Calculated properties

According to PET-MAD-S 1.6 (machine-learned potential), strontium peroxide (SrO<sub>2</sub>) in Cmcm, no. 63 (remark: doubtful: it relaxed to a cell whose proportions differ from the given one's by over 8%) has a V/N of 17.1 Å3/atom. In the lab, SrO2 (I4/mmm) shows a volume of 13.76 Å³/atom (diffraction).
According to r²SCAN, zinc-blende magnesium telluride (uniaxially strained by -2% along [110]) has a crystal density of 3.770 g/cm3, a mean NN distance of 2.787 angstrom, a shortest center-to-vertex distance in the Te coordination polyhedron of 2.787 angstrom, a maximum first-shell Te–neighbour separation r<sub>max</sub> of 2.795 angstrom and an average lateral strain of 0.644 %. Measurements on unstrained MgTe (wurtzite, P63mc) find a density of 3.86 g/cm³ (calculated density).
At the CHGNet 0.3.0 (machine-learned potential) level, Hg<sub>3</sub>CdTe<sub>4</sub> in I-42m, no. 121 (external pressure of 1 GPa) shows a V/N of 35.7 Å3/atom.
At the vdW-DF-cx level, Cu<sub>2</sub>YLaO<sub>2</sub>Te<sub>2</sub> in P4mm, no. 99 shows a theoretical lowest direct band-gap energy E<sub>dir</sub> of 1.391 eV.